Calculated properties

Calculations on a free-standing 2D crystal of monoclinic ordered PdSe<sub>0.5</sub>S<sub>1.5</sub> (Pc, no. 7) (2-layer-thick film) with DFT-r2SCAN yield an E<sub>vac</sub> − E<sub>CBM</sub> of 4.69 eV.
Calculations on a (11-20) slab of trigonal PtRuBaO<sub>6</sub> (P312, no. 149) (slab thickness = 5.3 Å) with DFT-PBEsol yield a surface energy γ of 0.74 J/m2.
With DFT-r2SCAN, we obtain for Y substituting for La in CaLaFe2O6 (Pmn21) (1 in 4) a density of states within about 0.4 eV of the Fermi energy of 0.218 states/eV per atom, a spin polarisation of the electronic states near the Fermi level of 6.03 %, a cell spin magnetic moment of 35.31 Bohr magnetons and a maximum site-projected spin moment of 3.674 Bohr magnetons.
With DFT-HSE06, we obtain for a (010) slab of monoclinic Rb<sub>2</sub>HOBr (P2<sub>1</sub>/m, no. 11) (slab thickness = 4.4 Å) a valence band maximum below the vacuum level of 5.78 eV.
Calculations on a (10-10) film of GdPdAl (about 12 Å thick) with DFT-r2SCAN yield an E<sub>vac</sub> − E<sub>F</sub> of 2.94 eV.
Calculations on Hf substituting for Ca in Ba2SrCa (Cm) (1 in 9) with DFT-PBEsol yield a lattice parameter a of 7.149 Å, a length of lattice vector b of 4.131 Å, a unit-cell parameter c of 13.77 Å, a mean dopant-site bond length (CN = 12) of 3.909 Å and a relative change in volume per atom of -2.925 %.
Calculations on orthorhombic Zn<sub>2</sub>Ca<sub>2</sub>PS<sub>2</sub>Cl (Imm2, no. 44) with DFT-r2SCAN yield an average distance from Zn to its 6 nearest neighbors of 2.845 Å.
Calculations on N substituting for O (site 5 of 5) in NaTePO5 (P-1) (1 in 20) with DFT-HSE06 yield a calculated maximum gap around the Fermi energy of 2.827 eV, a calculated energy gap between occupied and unoccupied states of 2.105 eV, a cell spin magnetic moment of 1 Bohr magnetons and a maximum site-projected spin moment of 0.547 Bohr magnetons. Experimentally, undoped NaTePO5 (P-1) has a band gap of 3.83 eV (powder, 298 K, UV-vis-NIR diffuse reflectance).